Computed values

DFT-r2SCAN gives C54 TiGe2 [Fddd] a unit-cell parameter a of 5.044 Å, a lattice constant b of 8.622 Å, a unit-cell edge length c of 8.737 Å, a mass per unit volume of 6.752 g/cm³, an avg. NN distance rNN of 2.618 Å and a shortest interatomic distance of 2.618 Å. When it is measured, a = 8.611, b = 5.031, c = 8.789 Å (powder XRD, on the paper's own axes) and the density is 6.69 g/cm³ (TiSi2 type, X-ray). DFT-PBE predicts that the (100) surface plane of rutile IrO2 (17.9 Å thin film) has a DOS within ~0.2 eV of EF of 0.653 states/eV per atom. DFT-PBEsol predicts that HfTiB2 [P21/m] has a DOS within ~0.4 eV of EF of 0.533 states/eV per atom. DFT-PBE predicts that a substitutional Sc impurity at the Hf site in rhombohedral Li2HfWO6 [R3, rhombohedral] (substituted fraction x = 1/4) (remark: doubtful) has a total spin moment per cell of 0.999 μB. DFT-PBEsol gives the (001) surface of Sr2CuO3 [Immm] (12.5 Å film) an E_vac − EF of 2.1 eV. DFT (LDA) gives the (010) surface plane of monoclinic WGeSi [Cm, monoclinic] (9.2 Å thin film) a DOS within ~0.2 eV of EF of 0.600 states/eV per atom. DFT-PBE predicts that monoclinic Y2ScAlN4 [Cm, monoclinic] has a computed band gap of 1.9 eV. SCAN predicts that a neutral As-on-P antisite in orthorhombic Al4PAs3 [Pmm2, orthorhombic] (32 atoms per supercell, pure elements as reference) (remark: doubtful: it includes the strain energy of another functional's geometry) has a formation enthalpy of 0.3 eV. DFT-PBEsol gives a substitutional Pd impurity at the Ni site (next to 8 Al) in tetragonal MnNi3Al2 [P4/mmm, tetragonal] (substituted fraction x = 1/12) an energy of substitution of -0.3 eV. RPBE gives V substituting for W in WMo3N4 [P-3m1] (1 in 4) (remark: doubtful: it includes the strain energy of another functional's geometry) an energy of substitution of -2.0 eV. DFT-r2SCAN gives the (001) surface plane of face-centered cubic Pd (9.8 Å thin film) a DOS within ~0.2 eV of EF of 1.910 states/eV per atom. DFT-PBEsol predicts that tetragonal LiGe [I41/amd, tetragonal] has a mean atomic volume of 15 Å³/atom. Measurements on LiGe (I41/a) find a volume of 17.23 Å³/atom (293 K, diffraction).